First-principles data

[r2SCAN] half-Heusler CdLiSb: calculated energy gap = 0.77 eV
[PBE] V2BeO6 in C222, #21: calculated energy gap = 2.26 eV
[HSE06] Hg3Rb6Ge4O12 in P1, #1: calculated energy gap = 3.35 eV
[G0W0 with spin-orbit coupling] AlGaK2Te4 in I-42m, #121: calculated energy gap = 2.67 eV
[HSE06] W4LuNa5O16 in C2/m, #12: calculated energy gap = 6.42 eV
[LDA] GaAg2BaAs in I4mm, #107: calculated energy gap = 0.00 eV
[r2SCAN] LiCoBeAl in P4mm: calculated energy gap = 0.00 eV
[HSE06] Na6OS2 in P-62m, #189: calculated energy gap = 2.54 eV
[HSE06] trifluoramine oxide (NOF3) in Pnma, #62: calculated energy gap = 7.65 eV
[HSE06] huntite-type holmium aluminum borate (remark: 4f levels left out): calculated energy gap = 7.53 eV
[G0W0 with spin-orbit coupling] Bi2YLi3Se2S4 in C2/m, #12: calculated energy gap = 2.10 eV
[HSE06+D3] Zn2H3(BF4) in C2: calculated energy gap = 5.42 eV
[HSE06] Cd2BaAs2 in P-3m1, #164: calculated energy gap = 0.73 eV; vs experiment: Cd2BaAs2 (CaAl2Si2-type trigonal, P-3m1): band gap = 0.4 eV (ceramic, four-probe electrical resistivity versus temperature)
[HSE06] Cd2Ge3O8 in C2/m, #12: calculated energy gap = 3.60 eV
[DD-r2SCANH] CrCa2N3 in P-1, #2: calculated energy gap = 2.16 eV
[HSE06] CaPb2F6 in P-3m1: calculated energy gap = 5.95 eV